Simulation summary

When trigonal W₂Mo (P-3m1, no. 164) (biaxially strained by -1.5% in the (0001) plane) is calculated with PBEsol, the unit-cell edge length a is 4.384 Å, the c-axis length is 2.763 Å, the density ρ is 16.74 g/cc, the average nearest-neighbor distance is 2.692 Å, the minimum distance from Mo to its nearest neighbors is 2.692 Å and the maximum distance from Mo to its first-shell neighbors is 2.763 Å.
When rhombohedral In₃GaO₆ (R3, no. 146) is calculated with PBE, the unit-cell edge length a is 5.449 Å, the c-axis length is 14.43 Å, the density ρ is 6.849 g/cc and the average nearest-neighbor distance is 2.074 Å.
We ran PBEsol on cubic In₂Cu (Fm-3m, no. 225) (at 20 gigapascals) and found that its unit-cell edge length a is 5.896 Å, its density ρ is 9.499 g/cc, its average nearest-neighbor distance is 2.553 Å and its average distance from the In site to its 4 nearest neighbors is 2.553 Å.
When TiOCl (Pmmn) (-3% biaxial strain in the (001) plane) is calculated with r2SCAN+D3(BJ), the unit-cell edge length a is 3.149 Å, the lattice constant b is 3.877 Å, the c-axis length is 7.711 Å, the density ρ is 3.503 g/cc, the average nearest-neighbor distance is 2.091 Å and the minimum distance from Ti to its nearest neighbors is 1.946 Å. Experiment gives TiOCl (Pmmn) a = 3.361, b = 3.786, c = 8.045 Å (diffraction, on the paper's own axes). Experiment gives unstrained TiOCl (FeOCl type, Pmmn) a density of 3.14 g/cm³ (293 K, pycnometry).
When orthorhombic In₂Ga₂P₃Sb (Amm2, no. 38) (uniaxial strain ε = -1.6% along [100]) is calculated with PBE, the unit-cell edge length a is 4.116 Å, the lattice constant b is 8.324 Å, the c-axis length is 11.99 Å, the density ρ is 4.718 g/cc, the average nearest-neighbor distance is 2.487 Å and the minimum distance from P to its nearest neighbors is 2.406 Å.
When orthorhombic WMo₃Se₈ (Pmm2, no. 25) is calculated with rev-vdW-DF2, the unit-cell edge length a is 3.303 Å, the lattice constant b is 13.04 Å, the c-axis length is 5.721 Å, the density ρ is 7.439 g/cc and the average nearest-neighbor distance is 2.540 Å.
When gamma-CuBr (F-43m, no. 216) is calculated with PBEsol, the unit-cell edge length a is 5.589 Å, the density ρ is 5.458 g/cc, the average nearest-neighbor distance is 2.420 Å, the minimum distance from Cu to its nearest neighbors is 2.420 Å and the maximum distance from Cu to its first-shell neighbors is 2.420 Å. In the lab, CuBr (F-43m) shows a = 5.68 Å (cubic) and a density of 5.132 g/cm³ (γ, 289 K, pycnometry).
When tetragonal InAlPSb (P-4m2, no. 115) is calculated with PBEsol, the unit-cell edge length a is 4.242 Å, the c-axis length is 12.02 Å, the density ρ is 4.524 g/cc, the average nearest-neighbor distance is 2.541 Å, the minimum distance from Al to its nearest neighbors is 2.458 Å and the maximum distance from Al to its first-shell neighbors is 2.631 Å.